Calculated properties

Task: estimate the r2SCAN+rVV10 result for AuCu2TaTe4 in Pma2.
Answer: net magnetic moment μ 0.00 Bohr magnetons per atom

Q: What does r2SCAN+U give for C2MnO6Sr in R-3?
A: The largest atomic magnetic moment is 4.29 Bohr magnetons, the net magnetization is 0.00 T and the energy advantage of parallel spin alignment over the best alternative arrangement is -4 meV per magnetic atom.

Task: estimate the r2SCAN+U result for MnO3Pb in R3m.
Answer: net magnetic moment μ 0.57 Bohr magnetons per atom

Task: estimate the Boltzmann equation in r2SCAN result for As2Sn in Pnma (temperature: 300).
Answer: BTE-calculated mean phonon thermal conductivity κph at 300 K using the r²SCAN functional 8.32 W m⁻¹ K⁻¹, lowest directional κL at 300 K (r2SCAN) 2.85 W m⁻¹ K⁻¹, ratio of the largest to the smallest principal lattice thermal conductivity at 300 K calculated with r2SCAN 6.3, mode-averaged phonon linewidth normalized by frequency at 300 K with the r2SCAN meta-GGA 0.5 % and fractional contribution of intermode tunnelling to κph at T = 300 K from the phonon Boltzmann equation in r2SCAN 0.68 %

Q: What does DFT (r2SCAN) give for K2ZnSn in Cmcm (temperature: 300)?
A: The r2SCAN Boltzmann-transport lattice thermal conductivity κl along the best-conducting direction at 300 K is 0.97 W m⁻¹ K⁻¹, the κL (avg., isotopically pure, 300 K, r2SCAN-BTE) is 0.85 W m⁻¹ K⁻¹, the τ_4ph⁻¹/τ_tot⁻¹ for heat-carrying modes (r2SCAN-BTE, T = 300 K) is 13.0 %, the Λ50 at 300 K (phonon BTE, r2SCAN) is 12.0 nm, the lattice contribution to the thermal conductivity along a at 300 K (Boltzmann transport, r2SCAN functional) is 0.77 W m⁻¹ K⁻¹ and the phonon thermal conductivity along b at 300 K from r²SCAN Boltzmann transport calculations is 0.79 W m⁻¹ K⁻¹.

Q: What does DFT (r2SCAN) give for wurtzite CdO in P6_3mc?
A: The volume per atom is 16.2 Å³ per atom.
Experimentally, CdO (Fm-3m) has a volume of 12.95 Å³/atom (diffraction).

Task: estimate the DFT (r2SCAN) result for Ge3IPSn2 in Fdd2.
Answer: E_form 0.04 eV per atom

Q: What does DFT (r2SCAN) give for NiScZn in Cmcm?
A: The calculated bandgap energy is 0.00 eV.

Task: estimate the DFT (r2SCAN) result for Ga6N4O3 in Imm2.
Answer: net magnetic moment μ 0.00 Bohr magnetons per atom

Q: What does hybrid DFT (HSE06) give for Sr2Mn2BiSbH2 in P4mm?
A: The largest atomic magnetic moment is 4.41 Bohr magnetons and the net magnetization is 0.00 T.

Q: What does DFT (PBEsol) give for Al5GaSc2 in P4/mmm?
A: The resistivity ρ at 300 K is 7.7 μΩ-cm.

Task: estimate the r2SCAN+rVV10 result for AgS2Sb in R-3.
Answer: K0 37 GPa